Computed values

formula & symmetry & system & method & remark & result & expt. \\
\hline
cubic SrRuO3 & Pm-3m & - & TPSS & not the ground state; doubtful: it includes the strain energy of another functional's geometry & enthalpy of formation -1.82 eV atom⁻¹ & - \\
Te & Pm-3m & -1.5% biaxial strain in the (110) plane & PBE & doubtful & strain energy per atom 3.764 meV/atom & - \\
orthorhombic BiScO3 & Pnma & - & PBEsol & - & mass per unit volume 7.776 g/cc; mean nearest-neighbor separation 2.137 angstrom; cell parameter a 5.834 angstrom; length of lattice vector b 7.992 angstrom; c-axis length 5.532 angstrom; average of the 8 shortest interatomic distances from the Bi site 2.562 angstrom & - \\
tetragonal Mn2FeNi & P4/mmm & -1.5% biaxial strain parallel to (100) & PBEsol & - & DOS within ~0.2 eV of EF 1.016 states/eV per atom; mean Fermi speed 2.316 10⁵ m/s; spin polarisation of the electronic states near the Fermi level 27.81 %; maximum local spin moment 2.747 Bohr magnetons; strain energy per atom 2.625 meV/atom; direction-averaged in-plane stress σip (positive for tension) -2.319 GPa & - \\
trigonal SiGe & P3m1 & - & GW (G₀W₀@PBE) & - & calculated band gap 0.81 eV & Si0.5Ge0.5 (alloy, amorphous): optical gap 1.43 eV (film, hydrogenated a-Si,Ge:H, about 50 at.% Ge, magnetron sputtered, Tauc plot) \\
orthorhombic CuLi2F3 & Immm & 4.5 GPa & PBE+D3(BJ) & - & calculated smallest direct gap 1.206 eV & - \\
trigonal AlB2N2P & P3m1 & - & revPBE & - & effective mass of electrons 0.41 m0 & - \\
rhombohedral Y2Sc2Al3N7 & R-3m & biaxially strained by +3.6% in the (0001) plane, cell otherwise fixed & PBE & - & strain energy per atom 39.96 meV/atom; direction-averaged in-plane stress σip (positive for tension) 15.02 GPa & - \\
monoclinic Ga3Al3As2N4 & Cm & - & HSE06@PBE & - & calculated band gap 2.63 eV & - \\
hexagonal WMoSe2Te2 & P-6m2 & +1.5% biaxial strain parallel to (0001) & PBE+D3(BJ) & - & atomic volume 22.4 Å³/atom & - \\
KO3Cl phase II & R3m & - & GW (G₀W₀@PBE) & doubtful: the step to a band edge, which was taken from another method's bands, may not hold here & calculated band gap 8.59 eV & KO3Cl (P21/m): band gap 8.0 eV (reflection and photoemission yield spectra) \\
tetragonal HfZr4N5 & I4/m & - & WC & doubtful: it includes the strain energy of another functional's geometry & enthalpy of formation -1.94 eV atom⁻¹ & - \\
rhombohedral Al4C2Ge & R3m & - & PET-MAD-S 1.6 (machine-learned potential) & - & atomic volume 14.0 Å³/atom & - \\
trigonal Cr2WMoN4 & P3m1 & ordering with P3m1 symmetry, 4% of pairs unlike & MACE-MPA-0 (machine-learned potential) & - & enthalpy of formation -0.38 eV atom⁻¹ & - \\
cubic Cs3Bi & Fm-3m & - & LDA & - & calculated smallest direct gap 0.973 eV & - \\
MoSSe & - & 2D sheet & PBEsol & - & cell parameter a 3.158 angstrom; mean nearest-neighbor separation 2.449 angstrom; vertical distance between the top and bottom atoms 3.344 angstrom & - \\